Simulation summary

rhombohedral B$_5$P$_2$Bi$_2$Sb (R3m) was studied in r²SCAN+D3(BJ), where its calculated smallest direct gap equals 0.584 eV.

rhombohedral TaZr$_3$SnO$_{10}$ (R3m) was studied in MACE-MPA-0 (machine-learned potential) (remark: without LO-TO splitting), where its top optical phonon equals 673 cm-1.

Within HISS, MoCu (Pmma) is found to have a calculated band gap of 0.00 eV.

hexagonal U$_2$NiAgSn$_2$ (P$\bar{6}$m2) was studied in SOGGA11 (remark: doubtful), where its volume equals 20.8 Å³/atom.

Within PET-OMAD-S (machine-learned potential), orthorhombic BaGa$_6$ (Cmcm) is found to have a bulk modulus of 50 GPa.

Within MACE-MPA-0 (machine-learned potential), rhombohedral Hf$_2$Ti$_2$Cr$_3$N$_7$ (R3m) is found to have a volume of 9.6 Å³/atom.

Within OFR2, CsCl-type RhIn (Pm-3m) is found to have a calculated band gap of 0.00 eV.

Within PET-MAD-S 1.6 (machine-learned potential), hexagonal TaW$_4$MoN$_6$ (P$\bar{6}$m2) (-1.5% biaxial strain in the (11-20) plane) is found to have an energy relative to the unstrained cell of 8.826 meV/atom and a mean in-plane stress, positive in tension of -9.236 GPa.

Within SevenNet-l3i5 (machine-learned potential), trigonal Na$_2$BeSnP$_2$ (P3m1) (remark: without LO-TO splitting) is found to have a top optical phonon of 591 cm-1.

tetragonal NiCuAl$_2$ (P4/mmm) (+2% biaxial strain in the (001) plane, other dimensions held) was studied in TM, where its density of states within about 0.2 eV of the Fermi level equals 0.248 states/eV per atom, its mean Fermi velocity equals 8.796 10⁵ m/s, its energy relative to the unstrained cell equals 9.481 meV/atom and its mean in-plane stress, positive in tension equals 6.495 GPa.

K2CuAuCl6 (I4/mmm) was studied in AM05 (remark: doubtful: it includes the strain energy of another functional's geometry), where its energy of formation equals -1.01 eV/atom.

rhombohedral Ti$_4$IrNi$_3$ (R$\bar{3}$m) (+0.8% biaxial strain in the (0001) plane) was studied in PET-OMat-S (machine-learned potential), where its volume equals 14.1 Å³/atom.

tetragonal VFe (P4/nmm) was studied in DFT (PBEsol), where its volume equals 11.7 Å³/atom. Experimentally, VFe (Pm-3m) has a volume of 12.32 Å³/atom (diffraction).

tetragonal LiAgTlAlS$_4$ (I$\bar{4}$) was studied in DFT (PBEsol) (remark: doubtful), where its hole mass (harmonic mean over directions) equals 0.785 m_e.

Within rev-vdW-DF2, ReTe2 (P-6m2) (on the lattice of WTe2) is found to have a density of states within about 0.4 eV of the Fermi level of 0.869 states/eV per atom and a spin polarisation near the Fermi level of 19.43 %.

Within MS0, trigonal SrZn$_7$O$_8$ (P3m1) (on the lattice of CaZn7O8) is found to have a mean electron mass of 0.20 m_e.

rhombohedral CsTcF$_6$ (R$\bar{3}$m) (-3% biaxial strain in the (0001) plane) was studied in r2SCAN meta-GGA, where its energy relative to the unstrained cell equals 3.314 meV/atom and its mean in-plane stress, positive in tension equals -0.915 GPa.

UAs (Pm-3m) was studied in DFT-LDA, where its density of states within about 0.2 eV of the Fermi level equals 2.899 states/eV per atom, its mean Fermi velocity equals 1.424 10⁵ m/s, its spin polarisation near the Fermi level equals 75.96 %, its shear modulus (Hill average) equals 32.84 GPa, its Young's modulus (Hill average) equals 90.13 GPa and its elastic constant C11 equals 175.9 GPa.

Within r2SCAN meta-GGA, FePTe (P21/c) (remark: doubtful: two programs disagree under PBEsol) is found to have a hole mass (harmonic mean over directions) of 1.069 m_e.

Within r²SCAN+D3(BJ), monoclinic Ta$_5$S$_8$ (C2/m) (+2.4% biaxial strain in the (100) plane) is found to have a volume of 18.5 Å³/atom.

monoclinic Bi$_3$SbV$_4$O$_{16}$ (P2) (-0.8% biaxial strain in the (100) plane) was studied in r2SCAN meta-GGA (remark: doubtful), where its hole mass (harmonic mean over directions) equals 1.345 m_e.

Within HSE06 hybrid DFT, MnNiV2O7 (C2) (-1.5% uniaxial strain along [001]) (remark: not the ground state; doubtful: it relaxed to a cell whose proportions differ from the given one's by over 8%) is found to have a volume of 12.3 Å³/atom.

Within vdW-DF-cx, NiAs-type CrTe (P63/mmc) is found to have a density of states within about 0.2 eV of the Fermi level of 0.495 states/eV per atom, a mean Fermi velocity of 3.827 10⁵ m/s, a spin polarisation near the Fermi level of 45.30 % and a largest spin moment on one atom of 3.977 μB. In the lab, CrTe (P63/mmc) shows an ordered moment of 2.45 μB (NiAs type, for Cr).

Within TPSS, antiperovskite Sr3SnO (Pm-3m) is found to have a volume of 27.6 Å³/atom.